Calculated properties

Formula & Symmetry & Case & Theory & Remark & Result & observed \\
\hline
tetragonal HgSc2Se4 & #111 & - & PBEsol & - & directional harmonic mean hole mass ⟨1/m_h*⟩⁻¹ 1.253 m0; Voigt–Reuss–Hill shear modulus 8.23 GPa; Young's modulus (Voigt–Reuss–Hill average) 22.31 GPa; elastic stiffness constant C11 32.45 GPa; elastic stiffness constant C12 24.33 GPa & - \\
orthorhombic Cu2SiO3 & #36 & -1.6% biaxial strain in the (100) plane & CAM-B3LYP & - & calculated energy band gap 6.1 eV & - \\
hexagonal ordered Mo2Sn0.5Ge0.5C & #187 & - & r2SCAN & - & heat of formation -0.1 eV atom⁻¹ & - \\
tetragonal Hf4RhZn & #123 & +3% biaxial strain in the (001) plane & PBEsol & - & atomic volume 19 Å3/atom & - \\
tetragonal Ag2CuAuGa8 & #139 & - & HSE12s & - & near-Fermi-level density of states (DOS, window half-width ≈ 0.4 eV) 0.270 states/eV per atom & - \\
rock salt hafnium mononitride & #225 & -2.4% uniaxial strain along [111] & LAK & - & calculated energy band gap 0.0 eV & unstrained HfN (Fm-3m): band gap = 0 eV (a metal, no gap) \\
tetragonal Mo2RuIr5Al4 & #139 & - & PET-OMAD-S (machine-learned potential) & - & Voigt–Reuss–Hill shear modulus 139.0 GPa; Young's modulus (Voigt–Reuss–Hill average) 352.9 GPa; max. Γ phonon freq. (computed cell) 382.0 cm-1; mixing energy relative to MoIr3Al2 and MoRu3Al2 in the P4/mmm structure -5.461 meV atom⁻¹; Poisson's ratio ν_H in the Hill approximation 0.269; polycrystalline longitudinal sound velocity 5.654 km/s & - \\
monoclinic In3Al2SbS6 & #12 & - & r2SCAN & - & mean distance between the sulfur site and the 6 closest atoms 2.866 Å & - \\
trigonal AgSnGaF6 & #149 & at 10 GPa & PBEsol & - & atomic volume 13 Å3/atom & - \\
monoclinic AgSbTe & #15 & - & PBEsol & without LO-TO splitting & highest-frequency Γ mode without LO–TO splitting 174 cm-1 & - \\
cubic BaMg3O4 & #221 & - & LDA & - & Debye temperature (elastic) 545.8 K & - \\
orthorhombic Sr2Na2AsPO8 & #38 & - & r2SCAN & without LO-TO splitting & highest-frequency Γ mode without LO–TO splitting 1071 cm-1 & - \\
Ca2VO3 & C2/m & - & PBEsol & - & cell length a 5.566 Å; cell length b 3.270 Å; lattice parameter c 7.776 Å; mass per unit volume 4.202 g/cm^3; mean distance to the closest neighbouring atom 2.244 Å; angle between the a and c axes of the conventional cell 90.36 degrees & - \\
Mo3Rh2Co & P-6m2 & at 8 GPa & PBEsol+DMFT & - & largest screened d-shell local moment in the paramagnetic phase 0.361 μ_B; maximum instantaneous local moment of a d shell 1.772 μ_B; quasiparticle mass enhancement 1.324 & - \\
orthorhombic BiSb3S4O4 & #38 & - & HSE06 & - & atomic volume 18 Å3/atom & - \\
cubic Cs2NaInH6 & #225 & - & PBEsol+D3(BJ)-ATM & - & atomic volume 16 Å3/atom & - \\